## Ca2CdO3 (P-3m1)
PBEsol results
lattice parameter along the a axis: 3.380 Å
unit cell dimension c: 8.104 Å
calculated density: 4.981 g/cm^3
mean nearest-neighbour (NN) spacing: 2.363 Å

## HoCoC (P4_2/mmc)
PBEsol results
lattice parameter along the a axis: 3.573 Å
unit cell dimension c: 6.777 Å
calculated density: 9.053 g/cm^3
mean nearest-neighbour (NN) spacing: 2.012 Å
shortest Co–neighbor distance in the first coordination shell: 1.787 Å
longest Co–neighbour distance in the first coordination sphere: 1.787 Å

## LaAuSTe (R-3m)
r2SCAN+D3(BJ) results
lattice parameter along the a axis: 4.659 Å
unit cell dimension c: 35.90 Å
calculated density: 7.317 g/cm^3
mean nearest-neighbour (NN) spacing: 2.761 Å

## FeCoB2 (Amm2)
PBEsol results
lattice parameter along the a axis: 3.001 Å
length of lattice vector b: 2.830 Å
unit cell dimension c: 7.256 Å
calculated density: 7.351 g/cm^3
mean nearest-neighbour (NN) spacing: 1.959 Å

## Ga4Al2N3AsP2 (R3), (0001) plane strained biaxially by +1.6%
r2SCAN results
lattice parameter along the a axis: 6.169 Å
unit cell dimension c: 17.48 Å
calculated density: 4.426 g/cm^3
mean nearest-neighbour (NN) spacing: 2.085 Å
shortest Al–neighbor distance in the first coordination shell: 2.056 Å
longest Al–neighbour distance in the first coordination sphere: 2.075 Å

## SnHg5Se5Te (P2/m), at a pressure of 3 GPa
r2SCAN results
lattice parameter along the a axis: 7.079 Å
length of lattice vector b: 4.082 Å
unit cell dimension c: 9.917 Å
calculated density: 9.527 g/cm^3
mean nearest-neighbour (NN) spacing: 2.826 Å
average Hg-site bond length (6 nearest neighbors): 2.891 Å

## In3BN2P2 (P3m1), at 1.5 GPa
r2SCAN results
lattice parameter along the a axis: 3.571 Å
unit cell dimension c: 12.19 Å
calculated density: 5.492 g/cm^3
mean nearest-neighbour (NN) spacing: 2.039 Å
shortest B–neighbor distance in the first coordination shell: 1.537 Å
longest B–neighbour distance in the first coordination sphere: 1.537 Å

## K2NaTa3O9 (P-3m1), (0001) plane strained biaxially by -0.8%
HSE06 results
lattice parameter along the a axis: 5.574 Å
unit cell dimension c: 6.925 Å
calculated density: 7.023 g/cm^3
mean nearest-neighbour (NN) spacing: 2.141 Å
shortest Ta–neighbor distance in the first coordination shell: 1.977 Å
longest Ta–neighbour distance in the first coordination sphere: 1.982 Å

## α-PbO2 (Pbcn)
r2SCAN results
lattice parameter along the a axis: 5.057 Å
length of lattice vector b: 5.956 Å
unit cell dimension c: 5.489 Å
calculated density: 9.610 g/cm^3
mean nearest-neighbour (NN) spacing: 2.140 Å
shortest Pb–neighbor distance in the first coordination shell: 2.140 Å
observed: a = 4.947, b = 5.951, c = 5.497 Å (diffraction, on the paper's own axes), density = 9.75 g/cm³ (α (columbite type))

## Ta5C3P2 (R-3m)
r2SCAN results
lattice parameter along the a axis: 3.233 Å
unit cell dimension c: 42.75 Å
calculated density: 12.91 g/cm^3
mean nearest-neighbour (NN) spacing: 2.289 Å

## B7NP6 (I-4m2), (001) plane strained biaxially by +1.5%
r2SCAN results
lattice parameter along the a axis: 3.177 Å
unit cell dimension c: 30.64 Å
calculated density: 2.959 g/cm^3
mean nearest-neighbour (NN) spacing: 1.920 Å
shortest B–neighbor distance in the first coordination shell: 1.803 Å
longest B–neighbour distance in the first coordination sphere: 1.953 Å

## Ba2IrNiZn6 (R-3m)
r2SCAN results
lattice parameter along the a axis: 6.670 Å
unit cell dimension c: 16.78 Å
calculated density: 7.075 g/cm^3
mean nearest-neighbour (NN) spacing: 2.568 Å
shortest Ni–neighbor distance in the first coordination shell: 2.356 Å
longest Ni–neighbour distance in the first coordination sphere: 2.356 Å

## Ba3Y4O9 (R3)
PBEsol results
lattice parameter along the a axis: 6.046 Å
unit cell dimension c: 25.28 Å
calculated density: 5.674 g/cm^3
mean nearest-neighbour (NN) spacing: 2.293 Å
shortest O–neighbor distance in the first coordination shell: 2.194 Å
longest O–neighbour distance in the first coordination sphere: 2.423 Å
observed: a = 6.11, c = 25.187 Å (293 K, X-ray and neutron powder diffraction)

## K2ScInO4 (P-6m2)
HSE06 results
lattice parameter along the a axis: 3.264 Å
unit cell dimension c: 24.54 Å
calculated density: 4.430 g/cm^3
mean nearest-neighbour (NN) spacing: 2.318 Å
shortest K–neighbor distance in the first coordination shell: 2.704 Å
longest K–neighbour distance in the first coordination sphere: 2.731 Å

## Sc4InGaN2 (P-6m2)
PBEsol results
lattice parameter along the a axis: 3.213 Å
unit cell dimension c: 14.37 Å
calculated density: 5.072 g/cm^3
mean nearest-neighbour (NN) spacing: 2.412 Å

## CaCePd2As2 (Pmma), -2.4% [001] uniaxial strain
PBEsol results
lattice parameter along the a axis: 7.689 Å
length of lattice vector b: 4.360 Å
unit cell dimension c: 7.227 Å
calculated density: 7.443 g/cm^3
mean nearest-neighbour (NN) spacing: 2.648 Å
shortest Pd–neighbor distance in the first coordination shell: 2.439 Å

## BaHgSn (P6_3/mmc)
r2SCAN results
lattice parameter along the a axis: 4.949 Å
unit cell dimension c: 9.676 Å
calculated density: 7.390 g/cm^3
mean nearest-neighbour (NN) spacing: 3.153 Å
observed: a = 4.862, c = 9.721 Å (diffraction)

## RbY2TlSe4 (P-6m2)
HSE06 results
lattice parameter along the a axis: 4.187 Å
unit cell dimension c: 15.74 Å
calculated density: 5.443 g/cm^3
mean nearest-neighbour (NN) spacing: 3.007 Å

## L10 NiFe, +1.5% [110] uniaxial strain
PBEsol results
lattice parameter along the a axis: 2.477 Å
unit cell dimension c: 3.524 Å
calculated density: 8.803 g/cm^3
mean nearest-neighbour (NN) spacing: 2.470 Å
shortest Fe–neighbor distance in the first coordination shell: 2.470 Å
longest Fe–neighbour distance in the first coordination sphere: 2.498 Å
observed: unstrained NiFe (P4/mmm): a = 2.533, c = 3.582 Å (diffraction); unstrained NiFe (tetrataenite, P4/mmm): density = 8.28 g/cm³

## HfCrN (P4/nmm), +1% [001] uniaxial strain
r2SCAN results
lattice parameter along the a axis: 3.097 Å
unit cell dimension c: 7.440 Å
calculated density: 11.38 g/cm^3
mean nearest-neighbour (NN) spacing: 2.138 Å
shortest Cr–neighbor distance in the first coordination shell: 2.107 Å
longest Cr–neighbour distance in the first coordination sphere: 2.107 Å

## W3Se4STe (Cm), at 2 GPa
r2SCAN+D3(BJ) results
lattice parameter along the a axis: 12.98 Å
length of lattice vector b: 3.300 Å
unit cell dimension c: 10.11 Å
calculated density: 9.393 g/cm^3
mean nearest-neighbour (NN) spacing: 2.500 Å
shortest Te–neighbor distance in the first coordination shell: 2.703 Å

## Sn4Se3SC4N4F4 (Pm), (001) plane strained biaxially by -1.5%
r2SCAN+rVV10 results
lattice parameter along the a axis: 7.566 Å
length of lattice vector b: 4.237 Å
unit cell dimension c: 12.49 Å
calculated density: 3.833 g/cm^3
mean nearest-neighbour (NN) spacing: 1.713 Å
shortest F–neighbor distance in the first coordination shell: 2.227 Å

## In2GaAl2BAs6 (P1), 50% unlike-species pairs, Cm ordering
r2SCAN results
lattice parameter along the a axis: 3.998 Å
length of lattice vector b: 6.993 Å
unit cell dimension c: 10.55 Å
calculated density: 4.929 g/cm^3
mean nearest-neighbour (NN) spacing: 2.368 Å

## Ba3Bi2O7 (I4/mmm)
r2SCAN results
lattice parameter along the a axis: 4.378 Å
unit cell dimension c: 22.18 Å
calculated density: 7.357 g/cm^3
mean nearest-neighbour (NN) spacing: 2.328 Å

## LaAg5Se4 (C2/m), (100) plane strained biaxially by +0.8%
r2SCAN results
lattice parameter along the a axis: 8.562 Å
length of lattice vector b: 14.50 Å
unit cell dimension c: 4.438 Å
calculated density: 6.668 g/cm^3
mean nearest-neighbour (NN) spacing: 2.686 Å
shortest La–neighbor distance in the first coordination shell: 3.011 Å

## Eu3HgSTe3 (R3m), (11-20) plane strained biaxially by +3%
PBEsol results
lattice parameter along the a axis: 4.407 Å
unit cell dimension c: 44.50 Å
calculated density: 7.337 g/cm^3
mean nearest-neighbour (NN) spacing: 3.038 Å
shortest Hg–neighbor distance in the first coordination shell: 3.024 Å
longest Hg–neighbour distance in the first coordination sphere: 3.321 Å

## HfTi3Si2Ge2 (Pm), +0.5% [001] uniaxial strain
r2SCAN results
lattice parameter along the a axis: 5.101 Å
length of lattice vector b: 3.709 Å
unit cell dimension c: 6.750 Å
calculated density: 6.807 g/cm^3
mean nearest-neighbour (NN) spacing: 2.546 Å
shortest Si–neighbor distance in the first coordination shell: 2.403 Å

## WMo3VC5 (Amm2), -2% [001] uniaxial strain
r2SCAN results
lattice parameter along the a axis: 2.810 Å
length of lattice vector b: 2.922 Å
unit cell dimension c: 24.54 Å
calculated density: 9.604 g/cm^3
mean nearest-neighbour (NN) spacing: 2.163 Å
shortest W–neighbor distance in the first coordination shell: 2.175 Å

## InGa7Te3Se5 (P3m1), (0001) plane strained biaxially by -3%
HSE06+D3 results
lattice parameter along the a axis: 3.790 Å
unit cell dimension c: 34.04 Å
calculated density: 5.413 g/cm^3
mean nearest-neighbour (NN) spacing: 2.500 Å
shortest Se–neighbor distance in the first coordination shell: 2.467 Å
longest Se–neighbour distance in the first coordination sphere: 2.470 Å

## Mg4IrPtIn2 (P-6m2)
r2SCAN results
lattice parameter along the a axis: 4.621 Å
unit cell dimension c: 8.399 Å
calculated density: 7.634 g/cm^3
mean nearest-neighbour (NN) spacing: 2.708 Å

## AgHgSI (Pmma)
r2SCAN results
lattice parameter along the a axis: 10.30 Å
length of lattice vector b: 4.656 Å
unit cell dimension c: 9.971 Å
calculated density: 6.496 g/cm^3
mean nearest-neighbour (NN) spacing: 2.585 Å
shortest S–neighbor distance in the first coordination shell: 2.404 Å
observed: a = 10.159, b = 4.647, c = 9.849 Å (on the paper's own axes); AgHgSI (low-temperature orthorhombic): density = 6.68 g/cm³ (X-ray density)

## C6H15N3O7 (P2_1), at a pressure of 2 GPa
rVV10 results
lattice parameter along the a axis: 7.246 Å
length of lattice vector b: 5.359 Å
unit cell dimension c: 12.57 Å
calculated density: 1.646 g/cm^3
mean nearest-neighbour (NN) spacing: 1.130 Å
shortest O–neighbor distance in the first coordination shell: 1.097 Å
observed: C6H15N3O7 (P21): a = 7.851, b = 5.441, c = 12.806 Å (X-ray diffraction, on the paper's own axes)